Computed values

r2SCAN predicts that Rb9Tl7V8O28 [#156] has a D_calc of 5.17 g cm⁻³, a decomposition energy (negative if stable) of 2 meV/atom and a cohesive energy of 4.88 eV per atom. PBEsol predicts that Cs2PdSe2 [#71] has a magnetization M of 0.0 μB/atom. r2SCAN+rVV10 predicts that Tl6SeCl4 [#128] has a calculated direct gap E_g^dir of 1.61 eV. r2SCAN, from the Fermi surface predicts that MnCu2P2 [#115] has a directionally averaged Drude plasma energy of 5.00 eV. HSE06 gives wurtzite CuI [P63mc] a calculated direct gap E_g^dir of 2.64 eV and a D_calc of 5.59 g cm⁻³. As measured, CuI (F-43m) has a band gap of 2.95 eV and a density of 5.62 g/cm³ (288 to 298 K). r2SCAN+rVV10 predicts that Rb6O2Te [#162] has a volume per atom of 38 A^3/atom. r2SCAN+rVV10 predicts that KVOBr2 [P4/mmm] (remark: the magnetic order is undecided) has a magnetization M of 0.4 μB/atom. DD-r2SCANH with spin-orbit coupling gives YCuS2 [#62] an offset of the lowest direct gap above the band gap computed with DD-r²SCANH of 0.10 eV. r2SCAN+rVV10 predicts that ordered Hg0.75Cd0.25 [#194] has a volume per atom of 23 A^3/atom. r2SCAN predicts that CaB2O3F2 [C2] has a ν of the strongest IR band within 770–1250 cm⁻¹ of 1079 cm-1, an IR intensity of the strongest mode between 770 and 1250 cm⁻¹ of 1448 km/mol per formula unit and a total IR intensity per unit volume between 770 and 1250 cm⁻¹ of 54.99 km/mol per Å³. r2SCAN+rVV10 gives CsAgZnTe2 [I-4m2] a D_calc of 5.97 g cm⁻³ and a cohesive energy of 2.80 eV per atom. LDA gives BiFeO3 [#161] a magnetization M of 0.0 μB/atom. In the lab, BiFeO3 (perovskite) shows a saturation moment per atom of 0.01 μB (in a saturating field, 5 K, weak ferromagnetism of canted antiferromagnet, epitaxial film, SQUID magnetometry). r2SCAN, averaged at 300 K gives monoclinic Zn3(BO3)2 a direction-averaged hole mass of 2.57 mₑ. r2SCAN+rVV10 gives chalcopyrite LiAlTe2 a D_calc of 4.05 g cm⁻³, a decomposition energy (negative if stable) of -56 meV/atom and a cohesive energy of 3.42 eV per atom. vdW-DF3-opt2 predicts that MgGaCl3 [#148] has a D_calc of 2.62 g cm⁻³ and a decomposition energy (negative if stable) of 34 meV/atom. r2SCAN+D4 gives BiI2Br [#62] a D_calc of 5.43 g cm⁻³ and a decomposition energy (negative if stable) of 41 meV/atom. PBEsol, at 300 K with vibrations predicts that NiIn2 [#140] has a PBEsol volume at 300 K including vibrational effects of 18.39 A^3/atom. PBE predicts that Y2Zn2Al [Immm] (wavelength: 300, thickness: 10) has a C* value in CIELAB colour space of 10, a solar absorptance of a flat surface of 40 %, a light transmittance τ_v for a 10-nm-thick layer of 37 % and a bandwidth of hyperbolic dispersion of 0.00 eV. vdW-DF3-opt2 gives BaF [P4/nmm] a volume per atom of 33 A^3/atom. PBEsol predicts that Ca3Tb2Si3O12 [#230] has a formation energy of -3.2 eV per atom. r2SCAN gives Th3CoAl3Si2 [#189] a magnetization M of 0.1 μB/atom. r2SCAN gives Ru3GaSiP [#19] a formation energy of -0.5 eV per atom. r2SCAN+rVV10 predicts that CaTe2Br [#5] has a D_calc of 4.71 g cm⁻³, a decomposition energy (negative if stable) of 111 meV/atom and a cohesive energy of 3.41 eV per atom. r2SCAN, averaged at 300 K gives SrMgIn2O5 [#63] a direction-averaged hole mass of 4.10 mₑ. r2SCAN+rVV10 gives Ac2O2(CN2) [P-3m1] a frequency of the lowest-lying optical mode of 70 cm-1, a top of the phonon spectrum at Γ with the LO–TO correction applied of 2178 cm-1 and a total width of the hyperbolic bands of 279 cm-1. r2SCAN gives orthorhombic Ba2SiO4 [Pnma] a D_calc of 5.44 g cm⁻³, a decomposition energy (negative if stable) of -76 meV/atom and a cohesive energy of 6.14 eV per atom. When it is measured, the density is 5.4 g/cm³. HSE06 gives CuCr2O4 [I41/amd] a maximum on-site magnetic moment of 2.43 μ_B, a saturation magnetization of 0.00 T and a ferromagnetic stabilization energy relative to the lowest competing magnetic order of -11 meV per magnetic atom. Measurements on it find an ordered moment of 2.61 μB (for Cr, the total of its ferrimagnetic and antiferromagnetic components, at 2 K, by neutron diffraction, on a powder) and a saturation moment per atom of 0.071 μB (tetragonally distorted normal spinel). PBEsol, at 300 K with vibrations predicts that SmCu2Ge2 [#139] has a PBEsol volume at 300 K including vibrational effects of 16.91 A^3/atom. r2SCAN predicts that Ca4AgSi4 [#71] has a formation energy of -0.5 eV per atom. r2SCAN gives Zn2PCl [#122] a D_calc of 3.74 g cm⁻³, a decomposition energy (negative if stable) of 19 meV/atom and a cohesive energy of 2.58 eV per atom. r2SCAN predicts that KSn3SbTe5 [#8] has a magnetization M of 0.0 μB/atom. r2SCAN with independent particles and HSE06's gap, where absorption reaches 1 per μm gives Rb2TeI4Cl2 [#139] (gap: HSE06, wavelength: 589, thickness: 500) (remark: by direct transitions alone, 0.39 eV above the indirect gap) an absorption onset (α = 1 μm⁻¹) of 2.45 eV.